When B1 AgCl (at 4 GPa) is calculated with GFN1-xTB (tight binding), the volume is 21 Å³ per atom. Experimentally, AgCl (Fm-3m) at ambient pressure has a volume of 21.33 Å³/atom (diffraction).
We ran DFT-r2SCAN on HfTiGe2Si2 (F222) and found that its volume is 16 Å³ per atom.
We ran WC on TiRuCN (P3m1) and found that its volume is 10 Å³ per atom.
We ran PET-OMAD-S (machine-learned potential) on YTlTe2 (R-3m) and found that its volume is 33 Å³ per atom.
When TiSi3C4 (P-4m2) (+1% biaxial strain in the (001) plane) is calculated with DFT-PBE, the volume is 11 Å³ per atom.
We ran DFT-PBEsol on TaPt2Al (P4/mmm) and found that its volume is 15 Å³ per atom.
When Cr (Im-3m) (at 4 GPa) is calculated with PET-OMAD-S (machine-learned potential), the volume is 11 Å³ per atom. When Cr (Im-3m) at ambient pressure is measured, the volume is 11.99 Å³/atom (diffraction).
We ran RPBE+D3 on hcp Cd (P63/mmc) and found that its volume is 23 Å³ per atom. When Cd (P63/mmc) is measured, the volume is 21.59 Å³/atom (diffraction).
We ran DFT-PBE on GaAl2N3 (P3m1) and found that its volume is 11 Å³ per atom.
We ran DFT-PBEsol on rutile GeO2 (P42/mnm) (at 6 GPa) and found that its volume is 9 Å³ per atom. In the lab, GeO2 (P42/mnm) at ambient pressure shows a volume of 9.21 Å³/atom (diffraction).
We ran DFT-PBEsol on MgHgSeTe (R3m) and found that its volume is 30 Å³ per atom.
We ran DFT-r2SCAN on NbGa3 (I4/mmm) and found that its volume is 16 Å³ per atom. Experimentally, it has a volume of 15.65 Å³/atom (293 K, diffraction).
We ran DFT-r2SCAN on B1 HfN and found that its volume is 12 Å³ per atom. Experimentally, it has a volume of 11.53 Å³/atom (diffraction).
We ran DFT-PBE on zinc-blende InAs and found that its volume is 29 Å³ per atom. Experiment gives InAs (F-43m) a volume of 27.79 Å³/atom (diffraction).
We ran PET-OMat-S+D3(BJ) (machine-learned potential) on B4 MgSe (-2% (0001) biaxial strain) and found that its volume is 25 Å³ per atom.
We ran AM05+SOC on AlIn3N4 (P-43m) and found that its volume is 14 Å³ per atom.